First-principles data

| Compound | Space group | Case | Functional | Remark | CBM depth below vacuum [eV] | experiment |
|---|---|---|---|---|---|---|
| InTe (indium(II) telluride) | - | isolated sheet | GGA-PBEsol | - | 3.84 | - |
| CaMg2Sb2 | - | (0001) slab, ≈8 Å thick, Mg → Zn substitution at the outermost Mg sites | GGA-PBEsol | - | 4.86 | - |
| RhF3 (rhodium(III) fluoride) | R-3c | (11-20) slab, 7.3 Å slab | BLYP | - | 6.57 | - |
| zinc-blende cuprous bromide(110) surface | - | 8.1 Å slab | DFT-LDA | doubtful: this method may have relaxed the cell to another structure than the given one | 4.12 | - |
| ZrPtGe(110) surface | F-43m | 10.8 Å slab | HSE | - | 3.73 | - |
| BiSbTe3 | R3m | isolated sheet, layer count 1 | revPBE+D3 | - | 4.16 | - |
| MgHfN2(110) surface | I-42d | 3.4 Å slab | GGA-PBE | - | 2.71 | - |
| Cd2SnO4 | - | (010) film, about 10 Å thick, with Zn for the outermost Cd | GGA-PBE | - | 5.74 | - |
| YAlN2(11-20) surface | R-3m | 6.4 Å slab | DFT-LDA | - | 2.22 | - |
| rhombohedral indium sesquioxide(0001) surface | - | 4.9 Å slab | PBE+D3 | - | 4.48 | In2O3 (Ia-3): electron affinity 4.5 eV |
| HfO2 (hafnium dioxide) | - | (001) slab, thickness t ≈ 8 Å | DFT-LDA | - | 2.18 | - |
| Pb3SeTe2(110) surface | I4/mmm | 9.5 Å slab | PBE+rVV10L | - | 3.78 | - |
| InGaSe2 | P3m1 | isolated sheet, 3-layer stack | rev-vdW-DF2 | doubtful | 5.20 | - |
| Si5C(100) surface | I-4m2 | 7.1 Å slab, dangling bonds saturated with H | DFT-LDA | - | 4.12 | - |
| MnZn4Se5(11-20) surface | R3m | 6.1 Å slab | r²SCAN | - | 3.98 | - |
| Hg2Zn3SeTe4(010) surface | Imm2 | 6.5 Å slab | PBE+D3 | - | 3.69 | - |
| Pb2SeTe(11-20) surface | R-3m | 9.0 Å slab | RPBE | - | 3.60 | - |
| Hg2Zn3S4Se | Imm2 | (010) surface, 7.9 Å film | SCAN | - | 4.31 | - |
| PbSe (lead(II) selenide) | - | (001) slab, thickness t ≈ 9 Å | SCAN | - | 3.65 | - |
| rock-salt NaBr | Fm-3m | (001) surface, 11.8 Å film | GGA-PBEsol | - | 2.19 | NaBr (Fm-3m): electron affinity 0.4 eV (experimental parameter quoted from the review by Poole et al.) |
| Pt4SSe7 | Pm | sheet, 1 layer | PBE+D3(BJ) | doubtful | 4.24 | - |
| ScAlO3 | R3c | (11-20) surface, 10.1 Å film | BLYP | - | 2.54 | - |
| SiO2 | - | (110) film, about 12 Å thick | PBE0@PBE | - | 3.00 | - |
| Al2AsBi | P3m1 | (11-20) surface, 4.2 Å film | HSE | - | 3.39 | - |